DFT results

When CaZnGe (space group Cmcm) is calculated with DFT-r2SCAN, the unit-cell edge length a is 4.255 Å, the unit cell dimension b is 7.371 Å, the lattice constant c is 8.270 Å, the density ρ is 4.560 g/cc, the nearest-neighbor distance averaged over all atoms is 2.708 Å and the mean Ge–neighbor distance (3 nearest neighbors) is 2.457 Å.
When GaSF (space group R3m) (P = 6 GPa) is calculated with HSE06+D3, the unit-cell edge length a is 3.563 Å, the lattice constant c is 13.95 Å, the density ρ is 3.923 g/cc and the nearest-neighbor distance averaged over all atoms is 1.921 Å.
When CaCu2Sn2 (space group C2/m) (uniaxial [001] strain of -1.5%) is calculated with DFT-r2SCAN, the unit-cell edge length a is 10.99 Å, the unit cell dimension b is 4.238 Å, the lattice constant c is 4.732 Å, the density ρ is 6.392 g/cc, the nearest-neighbor distance averaged over all atoms is 2.661 Å and the minimum distance from Ca to its nearest neighbors is 3.103 Å. When CaCu2Sn2 (C2/m) is measured, a = 10.943, b = 4.222, c = 4.834 Å (diffraction, on the paper's own axes).
We ran DFT-r2SCAN on NbMoSi2C4 (space group P3m1) (at 4 GPa) and found that its unit-cell edge length a is 3.141 Å, its lattice constant c is 11.01 Å, its density ρ is 5.172 g/cc, its nearest-neighbor distance averaged over all atoms is 1.933 Å and its average nearest-neighbor distance at the 4-coordinate Nb site is 2.058 Å.
When tetradymite (Bi2Te2S) (space group R-3m) is calculated with r2SCAN+rVV10, the unit-cell edge length a is 4.257 Å, the lattice constant c is 30.43 Å, the density ρ is 7.357 g/cc, the nearest-neighbor distance averaged over all atoms is 3.016 Å, the minimum distance from Te to its nearest neighbors is 3.031 Å and the distance from tellurium to the furthest atom in its first coordination sphere is 3.031 Å. Experimentally, Bi2Te2S (R-3m) has a = 4.238, c = 29.589 Å (tetradymite) and a density of 7.3 g/cm³ (tetradymite, natural mineral).
We ran r2SCAN+D3(BJ) on PtSSe (space group C2/m) (+2.4% isotropic strain within the (100) plane) and found that its unit-cell edge length a is 11.26 Å, its unit cell dimension b is 3.687 Å, its lattice constant c is 6.395 Å, its density ρ is 7.771 g/cc, its nearest-neighbor distance averaged over all atoms is 2.442 Å and its minimum distance from Se to its nearest neighbors is 2.514 Å.
When Mg6InSn (space group P4/mmm) is calculated with DFT-r2SCAN, the unit-cell edge length a is 4.450 Å, the lattice constant c is 8.957 Å, the density ρ is 3.552 g/cc and the nearest-neighbor distance averaged over all atoms is 3.146 Å.
We ran DFT-r2SCAN on Cu3AsS4 (space group P-43m) (+3% isotropic strain within the (111) plane) and found that its unit-cell edge length a is 5.326 Å, its density ρ is 4.335 g/cc, its nearest-neighbor distance averaged over all atoms is 2.277 Å, its minimum distance from S to its nearest neighbors is 2.277 Å, its distance from sulfur to the furthest atom in its first coordination sphere is 2.359 Å and its out-of-plane strain normal to (111) is -2.237 %. Experimentally, unstrained Cu3AsS4 (enargite, Pmn21) has a density of 4.4 g/cm³ (mineral, specific gravity).
We ran DFT-r2SCAN on CaPdNiP2 (space group I-4m2) (uniaxial [001] strain of +2.4%) and found that its unit-cell edge length a is 3.993 Å, its lattice constant c is 9.760 Å, its density ρ is 5.700 g/cc, its nearest-neighbor distance averaged over all atoms is 2.466 Å, its minimum distance from P to its nearest neighbors is 2.257 Å and its distance from phosphorus to the furthest atom in its first coordination sphere is 2.389 Å.
We ran DFT-r2SCAN on Ta2Si (space group I4/mcm) (+3% biaxial strain in the (001) plane) and found that its unit-cell edge length a is 6.356 Å, its lattice constant c is 4.940 Å, its density ρ is 12.98 g/cc, its nearest-neighbor distance averaged over all atoms is 2.609 Å, its minimum distance from Ta to its nearest neighbors is 2.678 Å and its distance from tantalum to the furthest atom in its first coordination sphere is 3.360 Å. In the lab, unstrained Ta2Si (I4/mcm) shows a density of 13.54 g/cm³ (X-ray). In the lab, unstrained Ta2Si (tetragonal, I4/mcm) shows a = 6.157 Å.
When CaMgAg2 (space group C2/m) is calculated with DFT-r2SCAN, the unit-cell edge length a is 8.226 Å, the unit cell dimension b is 4.754 Å, the lattice constant c is 5.430 Å, the density ρ is 5.086 g/cc, the nearest-neighbor distance averaged over all atoms is 2.875 Å and the mean Ag–neighbor distance (10 nearest neighbors) is 3.031 Å.
We ran r2SCAN+D3(BJ) on ordered ZnSi0.5Ge0.5Se3 (space group R3) (uniaxial [0001] strain of -0.75%) and found that its unit-cell edge length a is 6.367 Å, its lattice constant c is 18.54 Å, its density ρ is 5.396 g/cc, its nearest-neighbor distance averaged over all atoms is 2.398 Å, its minimum distance from Si to its nearest neighbors is 2.468 Å and its distance from silicon to the furthest atom in its first coordination sphere is 2.475 Å.
We ran DFT-r2SCAN on Cu3TaSe2Te2 (space group Cmm2) and found that its unit-cell edge length a is 8.148 Å, its unit cell dimension b is 8.351 Å, its lattice constant c is 5.800 Å, its density ρ is 6.604 g/cc and its nearest-neighbor distance averaged over all atoms is 2.485 Å.
We ran DFT-PBEsol on Y3Rh2Ag (space group P4/mmm) (+0.75% biaxial strain in the (001) plane) and found that its unit-cell edge length a is 3.437 Å, its lattice constant c is 10.51 Å, its density ρ is 7.762 g/cc, its nearest-neighbor distance averaged over all atoms is 2.962 Å, its minimum distance from Y to its nearest neighbors is 2.926 Å and its distance from yttrium to the furthest atom in its first coordination sphere is 3.437 Å.
We ran r2SCAN+D3(BJ) on AsPO2F6 (space group P-1) (at 8 GPa) and found that its unit-cell edge length a is 5.013 Å, its unit cell dimension b is 6.385 Å, its lattice constant c is 6.660 Å, its density ρ is 4.044 g/cc, its nearest-neighbor distance averaged over all atoms is 1.602 Å and its minimum distance from F to its nearest neighbors is 1.500 Å.
When gamma-Y2Si2O7 (space group P2_1/c) is calculated with DFT-r2SCAN, the unit-cell edge length a is 4.701 Å, the unit cell dimension b is 10.85 Å, the lattice constant c is 5.594 Å, the density ρ is 4.049 g/cc, the nearest-neighbor distance averaged over all atoms is 1.740 Å and the lattice parameter β (conventional cell) is 96.09 deg. As measured, it has a density of 4.04 g/cm³ (γ, theoretical density).
We ran DFT-r2SCAN on In4AlSb5 (space group Imm2) and found that its unit-cell edge length a is 4.589 Å, its unit cell dimension b is 22.90 Å, its lattice constant c is 6.461 Å, its density ρ is 5.356 g/cc, its nearest-neighbor distance averaged over all atoms is 2.771 Å and its mean Sb–neighbor distance (4 nearest neighbors) is 2.805 Å.
We ran r2SCAN+D3(BJ) on ordered InSe0.25S0.75 (space group Cm) (+1% isotropic strain within the (100) plane) and found that its unit-cell edge length a is 16.52 Å, its unit cell dimension b is 3.955 Å, its lattice constant c is 6.844 Å, its density ρ is 4.756 g/cc, its nearest-neighbor distance averaged over all atoms is 2.548 Å and its minimum distance from S to its nearest neighbors is 2.528 Å.
We ran DFT-r2SCAN on FeNi3Al4 (space group P4/mmm) and found that its unit-cell edge length a is 2.863 Å, its lattice constant c is 11.38 Å, its density ρ is 6.048 g/cc, its nearest-neighbor distance averaged over all atoms is 2.463 Å, its minimum distance from Fe to its nearest neighbors is 2.436 Å and its distance from iron to the furthest atom in its first coordination sphere is 2.436 Å.
When CaCuN (space group P4_2/mmc) is calculated with DFT-r2SCAN, the unit-cell edge length a is 3.678 Å, the lattice constant c is 6.764 Å, the density ρ is 4.269 g/cc and the nearest-neighbor distance averaged over all atoms is 2.059 Å.
When AgTlSe2 (space group C2/m) is calculated with DFT-r2SCAN, the unit-cell edge length a is 7.043 Å, the unit cell dimension b is 4.056 Å, the lattice constant c is 6.957 Å, the density ρ is 8.351 g/cc, the nearest-neighbor distance averaged over all atoms is 2.805 Å and the mean Se–neighbor distance (6 nearest neighbors) is 2.861 Å.
When Li7TaO6 (space group R3) (-1.2% isotropic strain within the (0001) plane) is calculated with DFT-r2SCAN, the unit-cell edge length a is 5.450 Å, the lattice constant c is 14.70 Å, the density ρ is 4.290 g/cc, the nearest-neighbor distance averaged over all atoms is 1.897 Å, the minimum distance from Ta to its nearest neighbors is 1.984 Å and the distance from tantalum to the furthest atom in its first coordination sphere is 2.023 Å.
We ran DFT-r2SCAN on Al2AsSb (space group Pmm2) and found that its unit-cell edge length a is 4.192 Å, its unit cell dimension b is 12.64 Å, its lattice constant c is 5.900 Å, its density ρ is 3.995 g/cc and its nearest-neighbor distance averaged over all atoms is 2.526 Å.
When MgCd2Cl6 (space group C2/m) is calculated with r2SCAN+D3(BJ), the unit-cell edge length a is 15.96 Å, the unit cell dimension b is 3.760 Å, the lattice constant c is 7.318 Å, the density ρ is 3.549 g/cc, the nearest-neighbor distance averaged over all atoms is 2.565 Å and the lattice parameter β (conventional cell) is 100.2 deg.